[PET-OMat-S (machine-learned potential)] Ca2HgP2 [I4/mmm, #139]: Voigt–Reuss–Hill shear modulus = 14.47 GPa, E_VRH = 38.57 GPa, stiffness matrix element C11 = 74.63 GPa, stiffness matrix element C12 = 28.39 GPa, stiffness matrix element C13 = 9.02 GPa, stiffness matrix element C33 = 104.5 GPa
[LC-ωPBE] Pb6CdSe7 [I4/mmm]: computed band gap E_g = 4.77 eV
[r2SCAN+D3(BJ)] CN6O [Pnma], at 2 GPa: V/N = 11.7 A^3/atom [experiment: CN6O (Pnma) at ambient pressure: volume = 13.58 Å³/atom (150 K, diffraction)]
[DFT-r2SCAN] ordered Rb0.8Li0.2I [R-3m, #166]: E_form = -1.74 eV per atom
[DFT-HSE06] Pb3SnSSe3 [Cm, #8]: unit-cell edge length a = 14.32 Å, b-axis lattice constant = 4.298 Å, lattice parameter c = 7.472 Å, ρ_calc = 7.392 g/cm3, average nearest-neighbor distance = 2.911 Å, β (conventional cell) = 99.57 °
[MACE-MPA-0 (machine-learned potential)] SrCaAgSb [F-43m, #216]: V/N = 29.6 A^3/atom
[DFT-PBEsol] CaAgRhH6 [F-43m, #216], [001] axis strained uniaxially by +1.5% (remark: without LO-TO splitting): top zone-centre optical mode = 1903 cm^-1
[DFT-PBEsol] ordered Mg0.5Zn0.5O [P-6m2, #187]: V/N = 11.2 A^3/atom